When alpha-Sr2VO4 (+3% biaxial strain in the (001) plane, other dimensions held) is calculated with PBEsol+DMFT, the computed band gap is 0.00 eV. Experimentally, Sr2VO4 (I4/mmm) has a band gap of 0.2 eV (film, optical conductivity).